Simulation summary

PET-OMat-S+D3(BJ) (machine-learned potential) gives CaMgVI6 in P312 a volume of 34.5 Å³/atom.

When unstrained CaSnO3 (Pm-3m) is measured, the volume is 10.97 Å³/atom (diffraction). r2SCAN predicts that CaSnO3 in Cmcm (+2% uniaxial strain along [100]) has a volume of 12.3 Å³/atom.